Mg2Al2Se5 (P-3m1): calculated and measured properties

### Lattice constant a
| source | value | notes |
|---|---|---|
| r2SCAN+D3(BJ) | 3.859 Å | calculated |
| HSE06+D3 | 3.86 Å | calculated |
| expt. | 3.88 Å | - |

### Lattice constant c
| source | value | notes |
|---|---|---|
| HSE06+D3 | 16.13 Å | calculated |
| r2SCAN+D3(BJ) | 15.98 Å | calculated |
| expt. | 16 Å | - |